DFT results

VSn2Se4Te2 (#12), on the lattice of VPt2Se4Te2 by rVV10 => N(E) within ~0.2 eV of EF 0.643 states/eV per atom, electron spin polarization in an energy window around EF 20.01 %, maximum local spin moment 1.403 Bohr magnetons
In3AlN3P (#156) by PBEsol => V/N 16.5 Å³ per atom
HfVNi2Ge4 (#99) by PBEsol => V/N 14.4 Å³ per atom
Cd3HgTl4Cl4 (#121), +1.2% biaxial strain in the (001) plane by HSE06 => elastic strain energy 1.139 meV per atom, average in-plane stress (σxx + σyy)/2 (tensile > 0) 0.474 GPa
NbOsP (#216) by PBEsol (remark: without LO-TO splitting) => highest optical phonon frequency at Γ 263 cm-1
ZnIn2Se4 (#111) by PBEsol => V/N 26.5 Å³ per atom; vs measured: ZnIn2Se4 (I-4): volume = 26.60 Å³/atom (diffraction)
In4AlGaP4Sb2 (#1), on the lattice of In4AlGaAs4Sb2 by PBEsol (remark: without LO-TO splitting) => highest optical phonon frequency at Γ 367 cm-1
TaPd2 (#139) by optB86b-vdW (remark: doubtful: it includes the strain energy of another functional's geometry) => E_f -0.45 eV/atom